| Compound | Symmetry | measured | Method | Energy of formation [eV per atom] |
|---|---|---|---|---|
| KZn4P3 | #166 | - | r2SCAN+rVV10 | -0.40 |
| LaTa3O9 | #123 | - | r²SCAN | -3.25 |
| Zr2CoH5 | #108 | - | r²SCAN | -0.44 |
| V2N3 | #62 | - | r²SCAN | -0.79 |
| rock-salt CoO | #225 | formation enthalpy -237.9 kJ/mol (cubic, 298.15 K) | HSE | -1.46 |
| vacancy-ordered double perovskite Rb2TeCl6 | Fm-3m | formation enthalpy -1231 kJ/mol (powder, 298 K, solution calorimetry in hydrochloric acid) | r²SCAN | -1.49 |
| TaO2Te | #11 | - | r²SCAN | -2.18 |
| LiSbSe2 | P-3m1 | - | HSEsol | -0.66 |
| Rb3FeCl5 | Cmcm | - | r2SCAN+U+rVV10 | -1.86 |
| Tl2Mn3Se4 | #8 | - | r2SCAN+rVV10 | -0.77 |
| Ta3Fe2Si3 | #63 | - | GGA-PBE | -0.58 |
| MnPdCuGe | #119 | - | r²SCAN | -0.21 |
| AgPb4O4Cl | #85 | - | GGA-PBE | -0.99 |
| EuNbN2 | #166 | - | GGA-PBE | -1.17 |
| LiInSiTe4 | #82 | - | r2SCAN+rVV10 | -0.46 |
| YMgFe2S4 | #46 | - | r²SCAN | -1.20 |
| scheelite-type KIO4 | - | formation enthalpy -460.6 kJ/mol (298 K) | rev-vdW-DF2 | -0.78 |
| fergusonite LaNbO4 | - | - | r²SCAN | -3.42 |
| Fe8P | R-3 | - | r²SCAN | -0.09 |
| (P3N3Br6)(Br2) | P1 | - | r2SCAN+D4 | -0.32 |
| LaNi4C | #191 | - | r²SCAN | -0.18 |
| LiFeO2 | #122 | LiFeO2 (cubic, Fm-3m): formation enthalpy -769 kJ/mol (298 K) | r2SCAN+U | -1.93 |
| Cs3Cr2Cl9 | R3m | - | r²SCAN | -1.93 |
| CuP2O6 | #98 | - | GGA-PBEsol | -1.81 |
| SmGaSb2 | #20 | - | r²SCAN | -0.75 |
| CrVO4-type InPO4 | - | - | r2SCAN+rVV10 | -2.30 |
| LiCeMgHg | #216 | - | r²SCAN | -0.19 |
| NaMn4AsTe3 | #99 | - | r2SCAN+rVV10 | -0.58 |
| Ti2ZnB2 | #187 | - | GGA-PBE | -0.65 |
| GeH3AsO6 | P63 | - | r2SCAN+rVV10 | -1.34 |
| NaLuO2 | R-3m | - | GGA-PBEsol | -2.85 |
| Rb3Y4Sb3S12 | #2 | - | r2SCAN+rVV10 | -1.50 |